Formula & Symmetry & Case & Functional & Remark & E$_{vac}$ − E$_F$ [eV] & expt. \\
\hline
AgCu$_2$Sn$_4$ & - & (10$\bar{1}$1) slab, ~7 Å thick, indexed on the ordered crystal's axes & optB86b-vdW & - & 4.30 & - \\
Sc$_3$Zn$_2$In (110) & P4/mmm & film 11.7 angstroms in thickness & PBEsol & - & 3.94 & - \\
rocksalt InSe (001) & - & film 11.6 angstroms in thickness & r²SCAN+SOC & doubtful & 4.27 & InSe (R3m): work function 4.5 eV ((001) face, XPS secondary-electron cutoff) \\
Sn$_2$Te$_2$Se & - & Br substitutional on Se in a sheet, 1-in-7 replacement & HSE06 & - & 4.92 & - \\